r2SCAN meta-GGA gives the calcium palladium phosphide Ca$_2$Pd$_5$P$_2$ in P4/mmm, #123 a field gradient Vzz (P) of 5.14 ×10²¹ V/m² and a field gradient's asymmetry (P) of 0.00.
r2SCAN meta-GGA gives ZrFe4Zn8 in I4/mmm a field gradient Vzz (Zr) of 6.98 ×10²¹ V/m², a field gradient's asymmetry (Zr) of 0.00, a quadrupole coupling size (Zr) of 29.7 MHz, a highest NQR line (Zr) of 8.91 MHz, a field gradient Vzz (Fe) of -8.75 ×10²¹ V/m² and a field gradient's asymmetry (Fe) of 0.59.
r2SCAN meta-GGA predicts that intermetallic CaLa$_2$Co in R$\bar{3}$m, #166 has a field gradient Vzz (Ca) of 0.11 ×10²¹ V/m², a field gradient's asymmetry (Ca) of 0.00, a quadrupole coupling size (Ca) of 0.106 MHz, a highest NQR line (Ca) of 0.023 MHz, a field gradient Vzz (La) of -1.08 ×10²¹ V/m² and a field gradient's asymmetry (La) of 0.00.
r2SCAN+rVV10 gives As$_4$Ba$_3$Si$_2$ in C2/c, #15 a field gradient Vzz (Si) of -2.33 ×10²¹ V/m² and a field gradient's asymmetry (Si) of 0.79.
r2SCAN meta-GGA gives intermetallic MgPtCuAu in Pmmm, #47 a field gradient Vzz (Mg) of 0.93 ×10²¹ V/m², a field gradient's asymmetry (Mg) of 0.36, a quadrupole coupling size (Mg) of 4.47 MHz, a highest NQR line (Mg) of 1.31 MHz, a field gradient Vzz (Cu) of 2.48 ×10²¹ V/m² and a field gradient's asymmetry (Cu) of 0.85.
r2SCAN meta-GGA predicts that intermetallic Sr$_{12}$Ca$_3$Mg in P4/mmm, #123 has a field gradient Vzz (Mg) of 0.47 ×10²¹ V/m², a field gradient's asymmetry (Mg) of 0.00, a quadrupole coupling size (Mg) of 2.28 MHz and a highest NQR line (Mg) of 0.684 MHz.
r2SCAN+rVV10 gives Br$_2$Cs$_2$F$_4$Sn in I4/mmm, #139 a field gradient Vzz (Cs) of 7.13 ×10²¹ V/m², a field gradient's asymmetry (Cs) of 0.00, a quadrupole coupling size (Cs) of 0.591 MHz, a highest NQR line (Cs) of 0.127 MHz, a field gradient Vzz (Sn) of 2.32 ×10²¹ V/m² and a field gradient's asymmetry (Sn) of 0.00.
r2SCAN+U predicts that CaCoAs2O7 in P21/c has a field gradient Vzz (Ca) of 2.77 ×10²¹ V/m², a field gradient's asymmetry (Ca) of 0.47, a quadrupole coupling size (Ca) of 2.74 MHz, a highest NQR line (Ca) of 0.573 MHz, a field gradient Vzz (Co) of 7.56 ×10²¹ V/m² and a field gradient's asymmetry (Co) of 0.96.
r2SCAN+rVV10 predicts that C$_{26}$H$_{34}$Cl$_4$NOPPd in P1, #1 has a field gradient Vzz (N) of 3.83 ×10²¹ V/m², a field gradient's asymmetry (N) of 0.30, a quadrupole coupling size (N) of 1.89 MHz, a highest NQR line (N) of 1.56 MHz, a field gradient Vzz (P) of 4.61 ×10²¹ V/m² and a field gradient's asymmetry (P) of 0.98.
r2SCAN meta-GGA predicts that intermetallic TiAgZn in P4/nmm, #129 has a field gradient Vzz (Zn) of -2.48 ×10²¹ V/m², a field gradient's asymmetry (Zn) of 0.00, a quadrupole coupling size (Zn) of 7.32 MHz and a highest NQR line (Zn) of 2.19 MHz.
r2SCAN meta-GGA predicts that Ba3Th2PuN6 in #12 has a field gradient Vzz (Th) of 45.9 ×10²¹ V/m², a field gradient's asymmetry (Th) of 0.02, a quadrupole coupling size (Th) of 3450 MHz and a highest NQR line (Th) of 1035 MHz.
r2SCAN meta-GGA predicts that erbium(III) phosphate in I4$_1$/amd, #141 has a field gradient Vzz (P) of -0.89 ×10²¹ V/m², a field gradient's asymmetry (P) of 0.00, a field gradient Vzz (O) of 9.02 ×10²¹ V/m², a field gradient's asymmetry (O) of 0.15, a quadrupole coupling size (O) of 5.58 MHz and a highest NQR line (O) of 1.67 MHz.
r2SCAN meta-GGA gives the calcium silver magnesium fluoride CaAg$_2$MgF$_6$ in P2$_1$/c, #14 a field gradient Vzz (Ag) of -3.15 ×10²¹ V/m², a field gradient's asymmetry (Ag) of 0.37, a field gradient Vzz (Ca) of 0.82 ×10²¹ V/m², a field gradient's asymmetry (Ca) of 0.29, a quadrupole coupling size (Ca) of 0.804 MHz and a highest NQR line (Ca) of 0.171 MHz.
r2SCAN+rVV10 gives niobium(IV) selenide in R$\bar{3}$m, #166 a field gradient Vzz (Nb) of -7.57 ×10²¹ V/m², a field gradient's asymmetry (Nb) of 0.00, a quadrupole coupling size (Nb) of 58.6 MHz, a highest NQR line (Nb) of 9.77 MHz, a field gradient Vzz (Se) of -3.99 ×10²¹ V/m² and a field gradient's asymmetry (Se) of 0.00. When NbSe2 (P63/mmc) is measured, the quadrupole coupling is 62 MHz (for Nb, roughly, for ⁹³Nb, above the charge-density-wave transition, by nuclear magnetic resonance).
r2SCAN+rVV10 predicts that AgCuIn$_2$Se$_2$Te$_2$ in C2, #5 has a field gradient Vzz (Te) of -25.9 ×10²¹ V/m², a field gradient's asymmetry (Te) of 0.73, a field gradient Vzz (Se) of -15.9 ×10²¹ V/m² and a field gradient's asymmetry (Se) of 0.54.
r2SCAN meta-GGA predicts that Au2ZnAl2 in Pmmn has a field gradient Vzz (Zn) of 2.53 ×10²¹ V/m², a field gradient's asymmetry (Zn) of 0.80, a quadrupole coupling size (Zn) of 7.48 MHz and a highest NQR line (Zn) of 2.04 MHz.